According to r2SCAN+D3(BJ), Ti3S4SeTe (space group P3m1) (under an applied pressure of 2 GPa) has a volume of 20 Å³ per atom. According to SCAN, orthorhombic PVO4 (space group Cmcm) (FM configuration) has a largest spin moment on one atom of 1.861 μB. In experiments on PVO4 (Cmcm), the ordered moment is 0.8 μB (for V, at 2 K, by neutron diffraction, on a powder). According to DFT-LDA, NbCo4Pt intermetallic (space group F-43m) has a bulk modulus of 272 GPa. At the HSE06 hybrid DFT level, ordered Cd0.625Hg0.375S (space group P3m1) (P3m1 atomic arrangement with 38% mixed pairs) shows a calculated smallest direct gap of 1.136 eV and a median energy of the optical transitions of 5.781 eV. According to PBEsol+DMFT, AlMo3 intermetallic (space group Fm-3m) has a largest lasting moment of a d shell in the paramagnet of 0.148 μB, a largest instantaneous moment of a d shell of 1.793 μB and a mass enhancement of the quasiparticles of 1.141. According to HSE06 hybrid DFT, KLiZnO2 (potassium lithium zinc oxide) (space group C2/m) (uniaxial strain ε = +3.6% along [001]) has a calculated band gap of 3.9 eV. According to DFT (PBEsol), KNa2Bi intermetallic (space group Pmmn) has a volume of 34 Å³ per atom. According to r2SCAN meta-GGA, HfZr5GaSb2 (hafnium zirconium gallium antimonide) (space group Amm2) has a density of states within about 0.2 eV of the Fermi level of 0.333 states/eV per atom. At the HSE06+D3 level, InSe (indium selenide) (space group C2/m) (biaxially strained by -1% in the (100) plane) shows a lattice constant a of 11.57 Å, a lattice constant b of 4.033 Å, a lattice constant c of 5.057 Å, a density of 5.803 g/cm³, a mean distance to the nearest neighbour of 2.658 Å and a shortest distance from Se to its first shell of neighbours of 2.658 Å. Measurements on unstrained InSe (phase not stated) find a density of 5.55 g/cm³. At the r2SCAN+rVV10 level, NbRu2CoAl2 intermetallic (space group Pmma) shows a density of states within about 0.4 eV of the Fermi level of 0.300 states/eV per atom, a spin polarisation near the Fermi level of 5.08 % and a largest spin moment on one atom of 0.450 μB. According to LAK, Sc3InO (scandium indium oxide) (space group Pm-3m) (ε = +1.5% along [111], all other strain components zero) has a density of states within about 0.2 eV of the Fermi level of 0.751 states/eV per atom, an energy relative to the unstrained cell of 1.627 meV/atom and a uniaxial stress, positive in tension of 2.904 GPa. At the DFT (PBEsol) level, Sn2InAlBa4Sb2 (space group Pm) shows a density of 5.437 g/cm³, a mean distance to the nearest neighbour of 3.074 Å, a lattice constant a of 8.338 Å, a lattice constant b of 4.920 Å, a lattice constant c of 8.743 Å and a β of the conventional cell of 93.51 °.